DFT results

Crystal & Symmetry & Case & Method & Remark & Top optical phonon [cm-1] & expt. \\
\hline
B2 AgSc & - & uniaxially strained by +2% along [001] & PET-OMAD-S (machine-learned potential) & without LO-TO splitting & 171 & - \\
KCdP & P4/nmm & - & PBEsol & without LO-TO splitting & 254 & - \\
GaInB$_2$N$_4$ & I$\bar{4}$, no. 82 & - & PET-OMAD-S (machine-learned potential) & without LO-TO splitting & 845 & - \\
IrRu & P4/mmm, no. 123 & - & PET-OMAD-S (machine-learned potential) & without LO-TO splitting & 167 & - \\
YNaSe$_2$ & R$\bar{3}$m, no. 166 & - & PBEsol & without LO-TO splitting & 218 & - \\
Al$_3$P$_2$Sb & I$\bar{4}$m2, no. 119 & +0.8% (001) biaxial strain & PBEsol & without LO-TO splitting & 405 & - \\
α-Sn & Fd-3m & -1% uniaxial strain along [111] & r²SCAN & without LO-TO splitting & 190 & Sn (alpha-Sn, diamond structure, Fd-3m): highest zone-centre phonon 197 cm⁻¹ (film, Raman spectroscopy) \\
AlPSe$_4$ & I$\bar{4}$, no. 82 & - & PET-OMat-S (machine-learned potential) & without LO-TO splitting & 410 & - \\
B2 CuPd & - & +2.4% (001) biaxial strain & MEAM (force field) & without LO-TO splitting & 176 & - \\
rock-salt titanium(III) nitride & Fm$\bar{3}$m, no. 225 & uniaxially strained by +0.8% along [111] & GFN1-xTB (tight binding) & without LO-TO splitting & 283 & - \\
Al$_5$RhW$_2$ & P4/mmm, no. 123 & - & PET-OMat-S (machine-learned potential) & without LO-TO splitting & 357 & - \\
A15 SnV$_3$ & Pm$\bar{3}$n, no. 223 & - & PBEsol & without LO-TO splitting & 264 & - \\
zinc-blende gallium(III) antimonide & F$\bar{4}$3m, no. 216 & - & PBE & without LO-TO splitting & 217 & highest zone-centre phonon 225.6 cm⁻¹ (zinc blende, Raman scattering) \\
AlInMgO$_4$ & R3m, no. 160 & - & PET-OMat-S (machine-learned potential) & without LO-TO splitting & 686 & - \\
Si2N2O & Cmc21 & +2% uniaxial strain along [010] & PBEsol & without LO-TO splitting & 1064 & - \\
hexagonal zinc monosulfide & - & input structure: wurtzite (B4) & PET-OMAD-S (machine-learned potential) & without LO-TO splitting & 337 & ZnS (F-43m): highest zone-centre phonon 277 cm⁻¹ (Raman scattering at room temperature) \\
L10 titanium monoaluminide & - & - & LDA & without LO-TO splitting & 317 & - \\
anatase titanium(IV) oxide & - & at p = 4.5 GPa & GFN1-xTB (tight binding) & without LO-TO splitting & 561 & TiO2 (anatase, I41/amd) at ambient pressure: highest zone-centre phonon 639 cm⁻¹ (powder, Raman) \\
PtRuZrSi$_2$ & I$\bar{4}$m2, no. 119 & - & r²SCAN & without LO-TO splitting & 545 & - \\
AlB2-type NbB2 & P6/mmm & +0.5% uniaxial strain along [0001] & PBEsol & without LO-TO splitting & 820 & - \\
AgLa & Pm$\bar{3}$m, no. 221 & - & PBEsol & without LO-TO splitting & 104 & - \\
AlBNAs & R3m & - & PBEsol+D3 & without LO-TO splitting & 877 & - \\
RuWN & P4/nmm, no. 129 & - & PET-OMat-S (machine-learned potential) & without LO-TO splitting & 681 & - \\
Pb2SnSTe2 & P-3m1 & - & PET-OMAD-S (machine-learned potential) & without LO-TO splitting & 176 & - \\